Computed values

* MoReS4 (P-6m2, no. 187), P = 1 GPa: rev-vdW-DF2 N(E) within ~0.2 eV of EF 0.600 states/eV per atom, maximum spin magnetic moment on a single atom 0.000 μ_B
* WCo3 (P4/mmm, no. 123): PBEsol+DMFT largest lasting magnetic moment of any d shell in the paramagnetic regime 0.980 μ_B, maximum equal-time d-shell moment 1.674 μ_B, quasiparticle mass renormalisation 2.491
* Cs2TeCl4Br2 (I4/mmm): PET-MAD-S 1.6 (machine-learned potential) lowest optical-branch frequency at the BZ center (negative for an imaginary mode) 30.19 cm-1
* SrLaZnNbO6 (P1, no. 1): WC (remark: doubtful) directional harmonic mean hole mass ⟨1/mh*⟩⁻¹ 0.758 m0
* Ca2Mg2SiGe (Cm): HSE06 hybrid DFT heat of formation -0.54 eV atom⁻¹
* Au2NiSn (R3m, no. 160), shear strain of +1.8% between the [1-100] and [0001] directions: PET-MAD-S 1.6 (machine-learned potential) energy relative to the unstrained structure 0.268 meV atom⁻¹, stress in shear 0.238 GPa
* Sr2AuSb (Fm-3m, no. 225): PET-OMat-S (machine-learned potential) Hill shear modulus 20.60 GPa, Hill-averaged Young's modulus 52.23 GPa, elastic stiffness constant C11 76.14 GPa, elastic stiffness constant C12 18.13 GPa, elastic stiffness constant C44 16.34 GPa, Voigt-Reuss-Hill Poisson ratio ν_VRH 0.268
* MgSc2Fe (P4/mmm, no. 123): HSE12 V/N 19.2 A^3/atom
* SrLaZn2Si2 (P-3m1, no. 164), +2.25% biaxial (0001) strain at constant perpendicular cell length: r2SCAN meta-GGA mean distance to the closest neighbouring atom 2.781 Å, min. Zn–1NN distance 2.500 Å, longest Zn–X distance (X = first-shell neighbor) 2.500 Å
* MnS (P6_3mc, no. 186): r2SCAN meta-GGA (remark: not the ground state) V/N 22.5 A^3/atom [observed: MnS (F-43m): volume = 21.95 Å³/atom (diffraction)]
* VPt3Se6Te2 (P3m1, no. 156), +1% uniaxial strain parallel to [11-20]: r²SCAN+D3(BJ) spin polarization near EF 44.94 %, maximum spin magnetic moment on a single atom 1.830 μ_B, energy relative to the unstrained structure -2.141 meV atom⁻¹, uniaxial stress σ (positive in tension) 0.693 GPa
* ordered ZnS0.25Se0.75 (Amm2, no. 38), -1% uniaxial strain parallel to [010]: LMBJ electron band mass 0.22 m0
* Pt5Ni4Co (P4/mmm, no. 123), shear strain of +5.4% between the [110] and [001] directions: optB88-vdW net spin moment 0.57 μ_B/atom
* Au2GaGe2 (Cmc2_1, no. 36): r2SCAN meta-GGA V/N 20.8 A^3/atom
* Li5AsO5 (C2/m, no. 12): PBEsol+D3(BJ) (remark: doubtful: it includes the strain energy of another functional's geometry) heat of formation -1.91 eV atom⁻¹
* MgGa2SnN4 (Pmm2): DFT-LDA (remark: doubtful: it includes the strain energy of another functional's geometry) heat of formation -0.59 eV atom⁻¹